Ni3Cu3Ge2 in R3m, at 3 GPa
functional: DFT-PBEsol
computed E_g: 0.00 eV

FePt2Pd in P4/mmm, on the lattice of FePt2Co
functional: DFT-PBEsol
nearest-neighbor distance averaged over all atoms: 2.642 Å
average nearest-neighbor distance at the 12-coordinate Pd site: 2.651 Å

W2Mo2SSe7 in Cm, +1.5% biaxial strain in the (100) plane
functional: DFT-PBEsol
remark: doubtful
conduction-band effective mass: 0.52 m0

BaMnSO2 in P4/mmm
functional: DFT (LDA)
volume: 14.1 A^3/atom

TaWTe8 in P422, -1.5% uniaxial strain along [001], other dimensions held
functional: DFT-PBE
D(E) averaged from about 0.2 eV below to about 0.2 eV above E_F: 0.404 states/eV per atom
elastic strain energy: 2.294 meV per atom
uniaxial stress σ (positive in tension): -1.420 GPa

Sc7V in P-6m2
functional: PET-OMat-S (machine-learned potential)
remark: without LO-TO splitting
highest optical phonon frequency at Γ: 237 cm-1

HfCrN2 in P-3m1
functional: DFT (LDA)
magnetization M: 0.57 μB/atom

GeSiO4 in Cmmm, on the lattice of SnSiO4
functional: GW (G₀W₀@PBE)
computed E_g: 2.91 eV

AuSi2N3 in Cmc21, +1.2% biaxial strain in the (100) plane
functional: DFT (r2SCAN)
length of lattice vector a: 9.481 Å
cell length b: 5.647 Å
c-axis lattice parameter: 5.067 Å
D_calc: 7.227 g/cc
nearest-neighbor distance averaged over all atoms: 1.818 Å
minimum distance from Si to its nearest neighbors: 1.750 Å

ordered W0.5Mo0.5Te2 in P-3m1, +0.8% biaxial strain in the (0001) plane
functional: HSE06@PBE
computed minimum direct band gap: 1.381 eV

Ag2S in Cmcm
functional: DFT-PBEsol
remark: doubtful
direction-averaged optical dielectric constant: 10.38
mean long-wavelength refractive index: 3.221
experiment: Ag2S (P21/c): refractive index = 3.55 (at 589 nm, only one index listed)

LaNdO3 in P3m1
functional: PBEsol0
computed E_g: 5.72 eV

In3Ga2P2As3 in R3m
functional: DFT (r2SCAN)
E_f: -0.38 eV atom⁻¹

PbSi11 in P3m1
functional: GFN1-xTB (tight binding)
D(E) averaged from about 0.4 eV below to about 0.4 eV above E_F: 0.194 states/eV per atom
Voigt–Reuss–Hill shear modulus: 32.21 GPa
aggregate Young's modulus Y (VRH): 83.86 GPa
C11: 116.2 GPa
C12: 45.08 GPa
C13: 45.21 GPa

CaTiMoO6 in P312, +2% uniaxial strain along [0001]
functional: DFT-PBE
elastic strain energy: 1.400 meV per atom
uniaxial stress σ (positive in tension): 1.730 GPa

SiGe in R-3m, +1% biaxial strain in the (0001) plane
functional: DFT-PBEsol
volume: 21.8 A^3/atom

L12 Ni3Fe
functional: DFT (LDA)
magnetization M: 1.17 μB/atom
experiment: saturation moment per atom = 1.183 μB (magnetic induction)

Ga2Al2AsP3 in Fmm2, +2% uniaxial strain along [010], other dimensions held
functional: rSCAN
hole conductivity effective mass (directional harmonic mean): 0.257 m0

hexagonal BN
functional: WC
conduction-band effective mass: 0.52 m0

Pt2Mo-type VNi2 in Immm, +4.5% uniaxial strain along [100]
functional: DFT-PBEsol
D(E) averaged from about 0.2 eV below to about 0.2 eV above E_F: 0.881 states/eV per atom
mean magnitude of the group velocity on the Fermi surface: 3.073 10⁵ m/s
elastic strain energy: 9.557 meV per atom
uniaxial stress σ (positive in tension): 5.086 GPa

Ni2GeSi in P21/m, +2% biaxial strain in the (001) plane
functional: DFT-PBE
D(E) averaged from about 0.4 eV below to about 0.4 eV above E_F: 0.278 states/eV per atom

Cu3S2Se in P3m1
functional: DFT-PBE
E_f: -0.17 eV atom⁻¹

CoTe2 in P63/mmc
functional: LAK
electronic density of states at the Fermi level N(E_F): 0.443 states/eV per atom

α-cristobalite SiO2 in P41212, +1.12% shear strain between [110] and [001]
functional: HSE06@PBE
computed minimum direct band gap: 7.404 eV
experiment: unstrained SiO2 (P42/mnm): optical gap = 8.75 eV (single crystal, 290 K, optical absorption threshold)

ordered Zr0.5Ti0.5O2 in I-4m2, +2% biaxial strain in the (001) plane
functional: GW (G₀W₀@PBE)
computed E_g: 3.62 eV
experiment: unstrained Zr0.5Ti0.5O2 (alloy, Pbcn): band gap = 3.65 eV (diffuse reflectance at room temperature)

TiSn2Se6 in P-3m1
functional: PBE+D3(BJ)
D_calc: 5.860 g/cc
nearest-neighbor distance averaged over all atoms: 2.666 Å
length of lattice vector a: 3.736 Å
c-axis lattice parameter: 17.80 Å
average nearest-neighbor distance at the 6-coordinate Ti site: 2.598 Å

CdSnO2 in P4/mmm
functional: PET-OMat-S (machine-learned potential)
volume: 15.1 A^3/atom

TaSiCSn in P3m1
functional: DFT (r2SCAN)
D(E) averaged from about 0.4 eV below to about 0.4 eV above E_F: 0.654 states/eV per atom

Bi2Se3 in Pnma, -3% biaxial strain in the (010) plane
functional: HSEsol
computed E_g: 1.13 eV
experiment: unstrained Bi2Se3 (tetradymite, R-3m): band gap = 0.27 eV (298 K)

SrPbSnTiO6 in I-4, +0.75% biaxial strain in the (100) plane
functional: DFT-PBE
computed E_g: 2.68 eV

MoZrN2 in P4/mmm
functional: DFT-PBEsol
D_calc: 8.253 g/cc
nearest-neighbor distance averaged over all atoms: 2.210 Å
length of lattice vector a: 3.125 Å
c-axis lattice parameter: 4.434 Å
average nearest-neighbor distance at the 6-coordinate Mo site: 2.212 Å

ordered SnS1.5Se0.5 in Pmc21, +2.4% uniaxial strain along [010]
functional: PBE+D3(BJ)
computed minimum direct band gap: 0.881 eV